Calculated properties

* ordered LiBeAs₀.₅P₀.₅ in P4/nmm, #129: hybrid DFT (HSE06) theoretical minimum vertical gap between the valence and conduction bands 1.57 eV
* samarium(III) arsenate (SmAsO₄) in I4₁/a, #88: hybrid DFT (HSE06) (remark: 4f levels left out) theoretical minimum vertical gap between the valence and conduction bands 6.36 eV
* Ba₅O₆ in Cm, #8: DFT-PBEsol theoretical minimum vertical gap between the valence and conduction bands 2.13 eV
* yttrium oxyselenide (Y₂O₂Se) in P3̄m1, #164: HSE06+D3 theoretical minimum vertical gap between the valence and conduction bands 3.46 eV, density 5.76 g/cm³, energy above the lowest-energy combination of other phases -99 meV/atom
* Au₃K₂CsSb₂ in R3̄m, #166: hybrid DFT (HSE06) theoretical minimum vertical gap between the valence and conduction bands 1.49 eV
* mercury gallium telluride (HgGa₂Te₄) in P4̄2c, #112: DFT (r2SCAN) theoretical minimum vertical gap between the valence and conduction bands 1.02 eV
* carbon tetraiodide (CI₄) in I4̄2m, #121: hybrid DFT (HSE06) theoretical minimum vertical gap between the valence and conduction bands 1.84 eV
* RhMgKF₆ in F4̄3m, #216: hybrid DFT (HSE06) theoretical minimum vertical gap between the valence and conduction bands 4.07 eV
* BeB₂O₄ in R3̄, #148: hybrid DFT (HSE06) theoretical minimum vertical gap between the valence and conduction bands 9.61 eV
* lithium tetraiodoaluminate (LiAlI₄) in Pmn2₁, #31: hybrid DFT (HSE06) theoretical minimum vertical gap between the valence and conduction bands 3.90 eV
* HgBaO₂ in R3̄m, #166: hybrid DFT (HSE06) theoretical minimum vertical gap between the valence and conduction bands 3.99 eV
* scandium tribromide (ScBr₃) in R3̄, #148: hybrid DFT (HSE06) theoretical minimum vertical gap between the valence and conduction bands 4.37 eV; vs experiment: optical gap = 3.5 eV (p to d band edge, approximate, optical absorption)
* InPS₄ in Cmcm, #63: hybrid DFT (HSE06) theoretical minimum vertical gap between the valence and conduction bands 2.27 eV; vs experiment: InPS4 (I-4): band gap = 3.44 eV
* bismuth triselenide (Bi₂Se₃) in Immm, #71: hybrid DFT (HSE06) theoretical minimum vertical gap between the valence and conduction bands 0.75 eV; vs experiment: Bi2Se3 (rhombohedral, R-3m): band gap = 0.3 eV (single crystal)
* IrAsSe in Pmn2₁, #31: r²SCAN+rVV10 theoretical minimum vertical gap between the valence and conduction bands 1.84 eV
* HgIBr in Cmc21: hybrid DFT (HSE06) theoretical minimum vertical gap between the valence and conduction bands 2.90 eV; vs experiment: HgIBr (alloy, Cmc21): band gap = 2.7 eV (approximate absorption edge from UV-vis diffuse reflectance)
* ordered Na₀.₅Li₀.₅BaSb in Pmma, #51: hybrid DFT (HSE06) theoretical minimum vertical gap between the valence and conduction bands 0.95 eV
* TiNaKO₃ in C2/c, #15: hybrid DFT (HSE06) theoretical minimum vertical gap between the valence and conduction bands 5.48 eV
* Li2TeS3 in P21/c: hybrid DFT (HSE06) theoretical minimum vertical gap between the valence and conduction bands 1.93 eV, theoretical fundamental gap including spin–orbit effects 1.87 eV, density 3.20 g/cm³, energy above the lowest-energy combination of other phases -19 meV/atom; vs experiment: optical gap = 1.95 eV (at an unstated temperature, from the optical absorption spectrum), band gap = 1.95 eV (powder, diffuse reflectance)
* ordered Zr₀.₅Ti₀.₅O₂ in Pca2₁, #29: hybrid DFT (HSE06) theoretical minimum vertical gap between the valence and conduction bands 4.64 eV; vs experiment: Zr0.5Ti0.5O2 (alloy, Pbcn): band gap = 3.65 eV (diffuse reflectance at room temperature)
* AcLiAsH in P6̄m2, #187: hybrid DFT (HSE06) theoretical minimum vertical gap between the valence and conduction bands 2.02 eV, density 7.04 g/cm³
* BeSiSb₂ in P4̄m2, #115: hybrid DFT (HSE06) theoretical minimum vertical gap between the valence and conduction bands 0.89 eV, theoretical fundamental gap including spin–orbit effects 0.18 eV
* sodium iodate (NaIO₃) in Pnma, #62: hybrid DFT (HSE06) theoretical minimum vertical gap between the valence and conduction bands 5.36 eV
* ScTlTe₂ in I4/mcm, #140: hybrid DFT (HSE06) theoretical minimum vertical gap between the valence and conduction bands 1.79 eV